Calculated properties

bcc Nb by GFN1-xTB (tight binding) -> mean atomic volume 19.1 A^3/atom [measured: volume = 17.98 Å³/atom (diffraction)]
C20H28Br2O4 (space group P21/c) by HSE06+D3 -> mean atomic volume 9.6 A^3/atom [measured: volume = 9.72 Å³/atom (100 K, diffraction)]